Calculated properties

At the r²SCAN level, ordered Cd0.8Hg0.2Te (I-4, tetragonal) (remark: without LO-TO splitting) shows a highest zone-center phonon frequency of 149 cm-1.
At the PET-MAD-S 1.6 (machine-learned potential) level, In2Ga2NSb3 (P3m1, trigonal) (remark: without LO-TO splitting) shows a highest zone-center phonon frequency of 521 cm-1.
At the r²SCAN level, CoPt (P4/nmm, tetragonal) (in the unit cell of RuPt) (remark: without LO-TO splitting) shows a highest zone-center phonon frequency of 204 cm-1.
At the vdW-DF3-opt2 level, TiNbVW (F-43m) (-1.5% biaxial strain in the (001) plane) (remark: without LO-TO splitting) shows a highest zone-center phonon frequency of 247 cm-1.
At the GGA-PBEsol level, K2TlTaSe4 (I-42m, tetragonal) (biaxially strained by -1.2% in the (001) plane) (remark: without LO-TO splitting) shows a highest zone-center phonon frequency of 270 cm-1.
At the HSE level, Ba5Sb2OTe (P4/mmm, tetragonal) (remark: without LO-TO splitting) shows a highest zone-center phonon frequency of 221 cm-1.
According to GGA-PBEsol, RbNaZn2P2 (P-3m1) (remark: without LO-TO splitting) has a highest zone-center phonon frequency of 332 cm-1.
At the LDA level, SnCo3Ge2 (P6/mmm) (remark: without LO-TO splitting) shows a highest zone-center phonon frequency of 328 cm-1.
According to SOGGA, ordered Mo0.75W0.25 (Fm-3m, cubic) (remark: without LO-TO splitting) has a highest zone-center phonon frequency of 233 cm-1.
According to GGA-PBEsol, NaBeBi (P63/mmc, hexagonal) (remark: without LO-TO splitting) has a highest zone-center phonon frequency of 488 cm-1.
At the r²SCAN level, AgAlGeO4 (I-4, tetragonal) (remark: without LO-TO splitting) shows a highest zone-center phonon frequency of 885 cm-1.
At the GGA-PBEsol level, IrRhIn2 (Pmmm, orthorhombic) (remark: without LO-TO splitting) shows a highest zone-center phonon frequency of 201 cm-1.
According to GGA-PBEsol, SrPdP (P63/mmc, hexagonal) (remark: without LO-TO splitting) has a highest zone-center phonon frequency of 316 cm-1.
According to Stillinger-Weber (force field), Cd8S6TeSe (Pm) (remark: without LO-TO splitting) has a highest zone-center phonon frequency of 375 cm-1.
According to HSE, Zn4OTe3 (P-43m, cubic) (biaxially strained by +1.5% in the (001) plane) (remark: without LO-TO splitting) has a highest zone-center phonon frequency of 327 cm-1.
At the r²SCAN level, VGeO4 (I-4, tetragonal) (-3% uniaxial deformation along [001]) (remark: without LO-TO splitting) shows a highest zone-center phonon frequency of 908 cm-1.
At the r²SCAN level, Ag3SbO4 (P-43n) (-2% uniaxial strain along [110]) (remark: without LO-TO splitting) shows a highest zone-center phonon frequency of 681 cm-1.
At the SevenNet-0 (machine-learned potential) level, NbIr2Cu (P4/mmm) (remark: without LO-TO splitting) shows a highest zone-center phonon frequency of 161 cm-1.
According to HISS, half-Heusler MgCuSb (F-43m) (on the lattice of MgRhSb) (remark: without LO-TO splitting) has a highest zone-center phonon frequency of 212 cm-1.
According to r²SCAN, wolframite-type NiMoO4 (P2/c) (+2.4% uniaxial strain along [100], other dimensions held) (remark: not the ground state; without LO-TO splitting) has a highest zone-center phonon frequency of 825 cm-1. Experimentally, unstrained NiMoO4 (P2/c) has a highest zone-centre phonon of 852 cm⁻¹ (polycrystal, 295 K, Raman spectroscopy).
According to GGA-PBEsol, CsPtH2 (Cmcm) (on the lattice of FrPtH2) (remark: without LO-TO splitting) has a highest zone-center phonon frequency of 1600 cm-1.
According to PET-MAD-S 1.6 (machine-learned potential), NaLiSn2F6 (R3) (remark: without LO-TO splitting) has a highest zone-center phonon frequency of 455 cm-1.
According to PET-OMat-S (machine-learned potential), La4Ga3Si5 (Cm, monoclinic) (in the unit cell of Sc4Ga3Si5) (remark: without LO-TO splitting) has a highest zone-center phonon frequency of 467 cm-1.
According to r²SCAN, Cs2ZrCl6 (P-3m1) (remark: without LO-TO splitting) has a highest zone-center phonon frequency of 320 cm-1.